First-principles data

Q: What does r2SCAN give for CaCuSbSe3 (space group P21/m)?
A: The shear modulus is 21.0 GPa, the E-modulus is 54.7 GPa, the Poisson's ratio σ is 0.30, the theoretical density is 5.26 g/cm3, the bulk modulus is 44.2 GPa and the universal anisotropy is 1.2.

Task: estimate the r²SCAN+rVV10 result for Sc2ZrSb3 (space group I4/mmm).
Answer: mean atomic volume 25 Å³/atom

Q: What does r²SCAN shifted to the HSE06 gap give for BiAlO3 (space group Pmc21)?
A: The n(0) is 2.22, the high-frequency dielectric constant is 4.93, the n(589 nm) is 2.29, the birefringence Δn at long wavelengths is 0.128, the Δn(589 nm) is 0.145 and the Abbe number is 25.

Task: estimate the r²SCAN+U result for CsRbPuBr6 (space group Cc).
Answer: mean atomic volume 38 Å³/atom

Task: estimate the r²SCAN+rVV10 result for K3OCl (space group Pnma).
Answer: modulus of the chlorine nuclear quadrupole coupling e²Qq/h 0.652 MHz and highest-frequency Cl NQR line 0.327 MHz

Q: What does r2SCAN give for Ba3PtAl10O20 (space group C2/m)?
A: The heat of formation is -3.1 eV per atom.

Q: What does r²SCAN+rVV10 give for C4H8ClNO2S (space group P21/c)?
A: The N 2p orbital occupancy per atom is 3.0, the nitrogen 2p band centre (filled states only, valence band top at zero) is -4.90 eV, the S 3p orbital occupancy per atom is 3.5, the sulfur 3p band centre (filled states only, valence band top at zero) is -3.39 eV, the Cl 3p orbital occupancy per atom is 5.7 and the chlorine 3p band centre (filled states only, valence band top at zero) is -0.70 eV.

Q: What does r2SCAN give for YRh2Al (space group Fm-3m)?
A: The unscreened free-electron (Drude) plasma energy is 2.74 eV, the energy of the lowest-lying plasmon is 15.15 eV, the negative of the ratio of the real to the imaginary part of the permittivity at 633 nm is 0.50, the percentage of solar radiation absorbed by an opaque slab is 42 %, the T_vis of a 10 nm film is 42 % and the absorptive part ε2 of the interband dielectric function averaged from 800 to 2500 nm is 49.

Task: estimate the r2SCAN result for Fr2PbF4 (space group I4/mmm).
Answer: splitting of the top two valence bands 2.44 eV

Task: estimate the r2SCAN result for BiIr4S8 (space group C2/m).
Answer: elastic stiffness constant C44 58.1 GPa, elastic stiffness constant C55 74.5 GPa, elastic stiffness constant C66 51.4 GPa, elastic stiffness constant C15 36.9 GPa, elastic stiffness constant C25 18.8 GPa and elastic stiffness constant C35 11.5 GPa

Task: estimate the r2SCAN result for TiCoC (space group P-62m) (remark: metallic, and in good metals electrons carry most of the heat).
Answer: bulk-to-shear modulus ratio 1.58, longitudinal wave velocity 8.60 km/s, S-wave velocity VS 5.04 km/s, average elastic wave velocity vm 5.59 km/s, Debye temperature TD 784 K and minimum lattice thermal conductivity κ_min 2.3 W/m-K

Q: What does r²SCAN + spin-orbit coupling give for Ag7VF12 (space group R-3)?
A: The V orbital moment for magnetization along the c axis is 0.007 μB and the V orbital moment for magnetization along the a axis is -0.014 μB.

Q: What does r²SCAN + spin-orbit coupling give for cubic inverse Heusler Mn2RhSn (space group F-43m)?
A: The spin magnetization μ₀M is 0.05 T.
Experiment gives Mn2RhSn (inverse tetragonal Heusler, I-4m2) a saturation moment per atom of 0.4925 μB (1.8 K, SQUID magnetometry).

Task: estimate the HSE06 result for MoNiP2 (space group Pnma).
Answer: theoretical band-gap energy 0.0 eV

Q: What does r2SCAN give for Er2Au2In (space group P4/mbm)?
A: The shear modulus is 38.3 GPa, the E-modulus is 101 GPa, the Poisson's ratio σ is 0.32, the theoretical density is 12.4 g/cm3, the bulk modulus is 94.5 GPa and the universal anisotropy is 0.43.

Q: What does r²SCAN+rVV10 give for VN3S2Cl2 (space group P-1)?
A: The electron m* at 24° relative to the a axis is 4.4 m0, the me* (12° from [101]) is 16 m0 and the me* at 10° from the (010) plane normal is 27 m0.

Q: What does r²SCAN+U+rVV10 shifted to the HSE06 gap give for Cs2WCl4F2 (space group C2/m)?
A: The refractive index for 589 nm light polarised at an angle of 50° to the a-axis is 1.74, the n(589 nm) at 40° from c is 1.87 and the n(589 nm) at 10° from the b axis is 1.89.

Q: What does r2SCAN give for TlAcNb2O7 (space group P4/mmm)?
A: The me* in the ab plane is 0.38 m0.

Q: What does r²SCAN+rVV10 give for W2MoTe4Se2 (space group P-6m2)?
A: The splitting of the top two valence bands is 0.04 eV.

Q: What does r2SCAN give for AuRhS2 (space group R-3m)?
A: The bulk-to-shear modulus ratio is 3.17, the longitudinal wave velocity is 4.55 km/s, the S-wave velocity VS is 2.14 km/s, the average elastic wave velocity vm is 2.41 km/s, the Debye temperature TD is 269 K and the minimum lattice thermal conductivity κ_min is 0.69 W/m-K.

Task: estimate the r2SCAN result for Tl2Mn2TiS6 (space group C2/m).
Answer: heat of formation -0.9 eV per atom

Q: What does r²SCAN+rVV10 give for Cu2GaTe3 (space group Cc)?
A: The theoretical band-gap energy is 0.0 eV.

Q: What does r²SCAN+rVV10 give for LiUSb2S6 (space group P21/c)?
A: The E_hull is 65 meV atom⁻¹, the atomization energy per atom is 4.05 eV per atom, the theoretical density is 4.70 g/cm3 and the formation enthalpy with spin-orbit coupling is -0.890 eV per atom.

Task: estimate the r2SCAN result for CaRhAl4 (space group Pmma).
Answer: Ca 3d PDOS at EF (states/eV/Ca atom) 0.21, Rh 4d PDOS at EF (states/eV/Rh atom) 0.19 and Al 3p PDOS at EF (states/eV/Al atom) 0.23

Q: What does r2SCAN give for ScCoAl (space group Pnma)?
A: The mean atomic volume is 16 Å³/atom.

Task: estimate the r2SCAN result for SrLa4Co2 (space group P-1).
Answer: resistivity–mean free path product along the worst axis 60.5 ×10⁻¹⁶ Ω m²

Task: estimate the r2SCAN result for LuPb2 (space group I4/mmm).
Answer: resistivity–mean free path product along the worst axis 9.92 ×10⁻¹⁶ Ω m²

Q: What does r²SCAN+rVV10 shifted to the HSE06 gap give for Fr2RbAmCl6 (space group Fm-3m)?
A: The n(0) is 1.59, the high-frequency dielectric constant is 2.53, the n(589 nm) is 1.61, the Abbe number is 48, the E_onset (direct absorption, α = 1/μm) is 3.20 eV and the theoretical absorption edge offset above Eg is 0.09 eV.

Task: estimate the HSE06 result for EuGa3(BO3)4 (space group C2).
Answer: theoretical band-gap energy 2.8 eV

Q: What does r2SCAN give for Co2NiCu (space group P4mm)?
A: The ratio of absorption cross-section to particle volume for a small sphere suspended in water at wavelengths of 400 to 700 nm is 16 μm²/μm³ and the ratio of absorption cross-section to particle volume for a small sphere suspended in water at wavelengths of 700 to 1350 nm is 3.2 μm²/μm³.

Q: What does r2SCAN give for ScAuIn (space group P-62c)?
A: The modulus of the indium nuclear quadrupole coupling e²Qq/h is 156 MHz and the highest-frequency In NQR line is 24.5 MHz.

Q: What does r2SCAN give for Zr3Cu6Ga5 (space group Immm)?
A: The Ga 4p orbital occupancy per atom is 2.7 and the mean energy of the filled gallium 4p states measured from the Fermi level is -3.09 eV.